Calculated properties

We ran DFT-PBEsol on FePt (iron platinum) (space group R-3m) (spin polarisation off) and found that its lattice parameter a is 2.646 Å, its unit cell dimension c is 12.55 Å, its mass per unit volume is 16.43 g/cm³ and its average nearest-neighbor distance ⟨d_NN⟩ is 2.590 Å. When FePt (P4/mmm) is measured, the density is 15.5 g/cm³ (equiatomic permanent-magnet alloy).
We ran DFT (r2SCAN) on La4Y2O9 (space group C2/m) and found that its lattice parameter a is 13.73 Å, its b is 3.848 Å, its unit cell dimension c is 8.976 Å, its mass per unit volume is 6.311 g/cm³, its average nearest-neighbor distance ⟨d_NN⟩ is 2.330 Å and its conventional unit cell angle β is 103.1 degrees.
We ran DFT-PBE on Nb3Mo2CN4 (space group Amm2) ((001)-plane biaxial strain: +1.5%) and found that its lattice parameter a is 2.897 Å, its b is 2.983 Å, its unit cell dimension c is 25.22 Å, its mass per unit volume is 8.207 g/cm³, its average nearest-neighbor distance ⟨d_NN⟩ is 2.224 Å and its minimum first-shell distance around Mo is 2.202 Å.
When ZrNi4Zn (space group F-43m) is calculated with DFT-PBEsol, the lattice parameter a is 6.683 Å, the mass per unit volume is 8.708 g/cm³, the average nearest-neighbor distance ⟨d_NN⟩ is 2.488 Å, the minimum first-shell distance around Ni is 2.347 Å and the longest Ni–neighbour distance in the first coordination sphere is 2.379 Å. As measured, it has a = 6.792 Å (powder, X-ray diffraction).
We ran DFT-PBE on Ca3Cu2O4Cl2 (space group I4/mmm) ((001)-plane biaxial strain: +1%) and found that its lattice parameter a is 3.918 Å, its unit cell dimension c is 21.59 Å, its mass per unit volume is 3.830 g/cm³, its average nearest-neighbor distance ⟨d_NN⟩ is 2.266 Å, its minimum first-shell distance around O is 1.961 Å and its longest O–neighbour distance in the first coordination sphere is 1.961 Å. Experimentally, unstrained Ca3Cu2O4Cl2 (I4/mmm) has a = 3.861, c = 21.349 Å (powder X-ray diffraction).
We ran DFT (r2SCAN) on L12 PaIr3 and found that its lattice parameter a is 4.063 Å, its mass per unit volume is 19.99 g/cm³, its average nearest-neighbor distance ⟨d_NN⟩ is 2.873 Å, its minimum first-shell distance around Pa is 2.873 Å and its longest Pa–neighbour distance in the first coordination sphere is 2.873 Å. As measured, PaIr3 (Pm-3m) has a = 4.047 Å (diffraction).
When KGdIr2Se6 (space group P4/mmm) ((001)-plane biaxial strain: +2.4%) is calculated with DFT-PBE, the lattice parameter a is 4.939 Å, the unit cell dimension c is 10.07 Å, the mass per unit volume is 7.131 g/cm³, the average nearest-neighbor distance ⟨d_NN⟩ is 2.670 Å, the minimum first-shell distance around Se is 2.354 Å and the longest Se–neighbour distance in the first coordination sphere is 3.493 Å.
We ran DFT-PBEsol on an ultrathin sheet of GeBrI and found that its lattice parameter a is 4.089 Å, its average nearest-neighbor distance ⟨d_NN⟩ is 2.860 Å, its thickness between the outermost atoms is 3.316 Å, its minimum first-shell distance around I is 2.966 Å and its longest I–neighbour distance in the first coordination sphere is 2.966 Å.
We ran DFT-PBEsol on WMoO6 (space group P4/mmm) (at 4 GPa) and found that its lattice parameter a is 3.779 Å, its unit cell dimension c is 7.557 Å, its mass per unit volume is 5.783 g/cm³ and its average nearest-neighbor distance ⟨d_NN⟩ is 1.887 Å.
We ran DFT-PBEsol on Pb2TiNbO6 (space group P4/mmm) (-3% uniaxial deformation along [110]) and found that its lattice parameter a is 3.959 Å, its unit cell dimension c is 8.000 Å, its mass per unit volume is 8.630 g/cm³, its average nearest-neighbor distance ⟨d_NN⟩ is 2.126 Å, its minimum first-shell distance around Pb is 2.709 Å and its longest Pb–neighbour distance in the first coordination sphere is 2.923 Å.
We ran DFT-PBEsol on TiTaW (space group Imma) and found that its lattice parameter a is 5.148 Å, its b is 5.268 Å, its unit cell dimension c is 7.363 Å, its mass per unit volume is 13.73 g/cm³, its average nearest-neighbor distance ⟨d_NN⟩ is 2.737 Å and its minimum first-shell distance around Ta is 3.034 Å.
When LaYO3 (space group P3m1) (at 10 GPa) is calculated with DFT-PBEsol, the lattice parameter a is 3.732 Å, the unit cell dimension c is 5.665 Å, the mass per unit volume is 6.704 g/cm³, the average nearest-neighbor distance ⟨d_NN⟩ is 2.270 Å, the minimum first-shell distance around La is 2.286 Å and the longest La–neighbour distance in the first coordination sphere is 2.532 Å.
We ran DFT-PBEsol on Pd2GeSi (space group P2_1) ((001)-plane biaxial strain: -1.2%) and found that its lattice parameter a is 4.904 Å, its b is 4.662 Å, its unit cell dimension c is 5.257 Å, its mass per unit volume is 8.712 g/cm³, its average nearest-neighbor distance ⟨d_NN⟩ is 2.470 Å and its minimum first-shell distance around Pd is 2.415 Å.
When BaPbZr2O6 (space group Pmm2) ((001)-plane biaxial strain: -1%) is calculated with DFT-PBEsol, the lattice parameter a is 4.123 Å, the b is 8.241 Å, the unit cell dimension c is 4.238 Å, the mass per unit volume is 7.183 g/cm³, the average nearest-neighbor distance ⟨d_NN⟩ is 2.167 Å and the minimum first-shell distance around Ba is 2.825 Å.
We ran PBE+D3(BJ) on H2CdO2 (space group P-3m1) and found that its lattice parameter a is 3.553 Å, its unit cell dimension c is 4.583 Å, its mass per unit volume is 4.853 g/cm³, its average nearest-neighbor distance ⟨d_NN⟩ is 1.247 Å, its minimum first-shell distance around O is 0.976 Å and its longest O–neighbour distance in the first coordination sphere is 0.976 Å. Experiment gives it a = 3.49, c = 4.68 Å (CdI2 type) and a density of 4.79 g/cm³ (hexagonal).
When Ti3NiSi4 (space group Pmc21) (-1% biaxial strain in the (001) plane) is calculated with DFT-PBE, the lattice parameter a is 3.611 Å, the b is 9.520 Å, the unit cell dimension c is 6.635 Å, the mass per unit volume is 4.582 g/cm³, the average nearest-neighbor distance ⟨d_NN⟩ is 2.434 Å and the minimum first-shell distance around Si is 2.371 Å.
When Co2Ni2GeSi3 (space group Pm) is calculated with DFT-PBEsol, the lattice parameter a is 5.222 Å, the b is 3.155 Å, the unit cell dimension c is 5.788 Å, the mass per unit volume is 6.829 g/cm³, the average nearest-neighbor distance ⟨d_NN⟩ is 2.270 Å and the conventional unit cell angle β is 90.03 degrees.
When MgCd (space group P3m1) ((0001)-plane biaxial strain: +3%) is calculated with DFT-PBE, the lattice parameter a is 3.321 Å, the unit cell dimension c is 14.46 Å, the mass per unit volume is 4.929 g/cm³, the average nearest-neighbor distance ⟨d_NN⟩ is 3.056 Å, the minimum first-shell distance around Mg is 3.052 Å and the longest Mg–neighbour distance in the first coordination sphere is 3.321 Å.
We ran DFT-PBE on GaAlAsSb (space group P3m1) ((0001)-plane biaxial strain: -1%) and found that its lattice parameter a is 4.190 Å, its unit cell dimension c is 6.994 Å, its mass per unit volume is 4.581 g/cm³, its average nearest-neighbor distance ⟨d_NN⟩ is 2.540 Å, its minimum first-shell distance around Sb is 2.625 Å and its longest Sb–neighbour distance in the first coordination sphere is 2.687 Å.
We ran DFT-PBE on Hf2Ti2C3N (space group R3m) (+1.6% uniaxial strain along [1-100]) and found that its lattice parameter a is 3.212 Å, its unit cell dimension c is 30.79 Å, its mass per unit volume is 9.193 g/cm³, its average nearest-neighbor distance ⟨d_NN⟩ is 2.216 Å, its minimum first-shell distance around Ti is 2.158 Å and its longest Ti–neighbour distance in the first coordination sphere is 2.294 Å.
We ran DFT-PBE on an ultrathin sheet of Hf2TaSe6 and found that its lattice parameter a is 3.666 Å, its b is 19.09 Å, its average nearest-neighbor distance ⟨d_NN⟩ is 2.644 Å, its thickness between the outermost atoms is 3.244 Å, its minimum first-shell distance around Se is 2.618 Å and its longest Se–neighbour distance in the first coordination sphere is 2.689 Å.
We ran DFT-PBEsol on SnSi3C2Ge2 (space group Pmm2) and found that its lattice parameter a is 3.192 Å, its b is 3.792 Å, its unit cell dimension c is 10.80 Å, its mass per unit volume is 4.729 g/cm³ and its average nearest-neighbor distance ⟨d_NN⟩ is 2.074 Å.
We ran DFT (r2SCAN) on Si5GeN8 (space group Pm) ((001)-plane biaxial strain: -1.5%) and found that its lattice parameter a is 7.545 Å, its b is 2.890 Å, its unit cell dimension c is 7.721 Å, its mass per unit volume is 3.674 g/cm³, its average nearest-neighbor distance ⟨d_NN⟩ is 1.728 Å and its minimum first-shell distance around Ge is 1.790 Å.
When thiogallate-type cadmium aluminum selenide ((001)-plane biaxial strain: +2.4%) is calculated with DFT-PBEsol, the lattice parameter a is 5.881 Å, the unit cell dimension c is 10.42 Å, the mass per unit volume is 4.443 g/cm³, the average nearest-neighbor distance ⟨d_NN⟩ is 2.443 Å, the minimum first-shell distance around Se is 2.406 Å and the longest Se–neighbour distance in the first coordination sphere is 2.659 Å. Experiment gives unstrained CdAl2Se4 (defect chalcopyrite, I-4) a = 5.747, c = 10.68 Å (298 K). Experiment gives unstrained CdAl2Se4 (tetragonal, chalcopyrite type, I-4) a density of 4.54 g/cm³ (calculated from X-ray cell).
We ran PBE+D3(BJ) on TaWS4 (space group Cm) (+2.4% uniaxial deformation along [100]) and found that its lattice parameter a is 12.33 Å, its b is 3.224 Å, its unit cell dimension c is 11.21 Å, its mass per unit volume is 7.453 g/cm³, its average nearest-neighbor distance ⟨d_NN⟩ is 2.429 Å and its minimum first-shell distance around W is 2.408 Å.
When HfTi3Si2Ge2 (space group Pm) (+2% uniaxial deformation along [100]) is calculated with DFT-PBEsol, the lattice parameter a is 5.203 Å, the b is 3.688 Å, the unit cell dimension c is 6.616 Å, the mass per unit volume is 6.848 g/cm³, the average nearest-neighbor distance ⟨d_NN⟩ is 2.547 Å and the minimum first-shell distance around Ti is 2.546 Å.
When α-gallium orthophosphate (space group P3_121) (at 8 GPa) is calculated with DFT (LDA), the lattice parameter a is 4.539 Å, the unit cell dimension c is 10.71 Å, the mass per unit volume is 4.293 g/cm³, the average nearest-neighbor distance ⟨d_NN⟩ is 1.574 Å, the minimum first-shell distance around O is 1.530 Å and the longest O–neighbour distance in the first coordination sphere is 1.532 Å. Experiment gives GaPO4 (P3121) at ambient pressure a = 4.92 Å (powder, X-ray diffraction). Experiment gives GaPO4 (α-quartz homeotype, P3121) at ambient pressure a density of 3.57 g/cm³ (single crystal, 298 K).
We ran PBE+U on Ni2SbO5 (space group I4_1/amd) and found that its lattice parameter a is 5.776 Å and its unit cell dimension c is 12.73 Å.
We ran DFT (r2SCAN) on Cd2SO (space group P4/mmm) ((110)-plane biaxial strain: -0.5%) and found that its lattice parameter a is 3.649 Å, its unit cell dimension c is 5.009 Å, its mass per unit volume is 6.793 g/cm³, its average nearest-neighbor distance ⟨d_NN⟩ is 2.504 Å, its minimum first-shell distance around O is 2.504 Å and its longest O–neighbour distance in the first coordination sphere is 2.593 Å.
We ran DFT-PBEsol on CdZn3Te4 (space group P-43m) and found that its lattice parameter a is 6.175 Å, its mass per unit volume is 5.776 g/cm³ and its average nearest-neighbor distance ⟨d_NN⟩ is 2.658 Å.
When BaHgO2 (space group R-3m) (+2.4% uniaxial deformation along [1-100]) is calculated with DFT-PBE, the lattice parameter a is 4.273 Å, the unit cell dimension c is 19.52 Å, the mass per unit volume is 6.065 g/cm³, the average nearest-neighbor distance ⟨d_NN⟩ is 2.185 Å, the minimum first-shell distance around Hg is 1.998 Å and the longest Hg–neighbour distance in the first coordination sphere is 1.998 Å. In the lab, unstrained BaHgO2 (R-3m) shows a = 4.099, c = 19.355 Å (powder, diffraction).
When TiCoSi (space group Pnma) (+1.5% uniaxial strain along [010]) is calculated with DFT-PBE, the lattice parameter a is 6.096 Å, the b is 3.768 Å, the unit cell dimension c is 6.866 Å, the mass per unit volume is 5.680 g/cm³, the average nearest-neighbor distance ⟨d_NN⟩ is 2.408 Å and the minimum first-shell distance around Si is 2.298 Å. As measured, TiCoSi (Pnma) has a = 6.1 Å (powder, Guinier X-ray diffraction, on the paper's own axes).